Formula, Symmetry, Case, Method, Remark, Result, experiment
Ge2SiN4, "P21/m, #11", -, PBEsol, -, directional harmonic mean hole mass ⟨1/m_h*⟩⁻¹ 1.458 mₑ, -
ZrCoAs, P-42m, -, PBE, -, V/N 17.3 Å³ per atom, -
Al4InP2As3, "R3m, #160", -, PBE+D3(BJ), -, electron effective mass m* 0.36 mₑ, -
Al5GaAs6, "Cm, #8", +2% [100] uniaxial strain, GFN1-xTB (tight binding), -, V/N 22.2 Å³ per atom, -
SnAg2Au3, "C2/m, #12", -, AM05, -, V/N 17.8 Å³ per atom, -
Al2Ga3InN6, "Pm, #6", -1% [010] uniaxial strain, PBEsol, -, electron effective mass m* 0.18 mₑ, -
CuNi2Co, "P2/m, #10", -2.4% [010] uniaxial strain, PBEsol, -, "near-Fermi-level density of states (DOS, window half-width ≈ 0.2 eV) 1.292 states/eV per atom; mean Fermi speed 2.428 10⁵ m/s; degree of spin polarisation around E_F -70.67 %; maximum local spin moment 1.622 Bohr magnetons; energy relative to the unstrained structure 6.065 meV/atom; uniaxial normal stress (compression negative) -7.816 GPa", -
Nb5Se4, "I4/m, #87", -, r2SCAN, -, V/N 18.9 Å³ per atom, -
Co3IrSi8, "R-3m, #166", under 7.5 GPa pressure, r2SCAN, -, "near-Fermi-level density of states (DOS, window half-width ≈ 0.4 eV) 0.291 states/eV per atom", -
CSiO4, "F-43m, #216", -, SevenNet-0+D3(BJ) (machine-learned potential), -, bulk modulus B_0 198 GPa, -
PbSnSeTe, "Pm, #6", -, HSE06, -, calculated E_g^dir 0.210 eV, -
Zn2GeSiN4, "Pc, #7", -0.5% equibiaxial strain in (100), PBE, -, calculated E_g^dir 2.492 eV, -
Sc2MnO4, P4/ncc, -, PBE+U, -, cell parameter a 7.590 Å; c 5.705 Å, -
PbSiBi2, R3m, -, revTPSS, -, calculated band-gap energy 0.00 eV, -
spinel cadmium thioaluminate, -, -, PBEsol, without LO-TO splitting, highest-frequency Γ mode without LO–TO splitting 432 cm-1, "CdAl2S4 (I-4): highest zone-centre phonon = 449 cm⁻¹ (single crystal, Raman scattering)"
W2SeTe3, -, "ultrathin sheet, +0.75% in-plane biaxial strain", PBEsol, doubtful: the gap is so narrow that the bands may be crossed or inverted, calculated E_g^dir 0.108 eV, -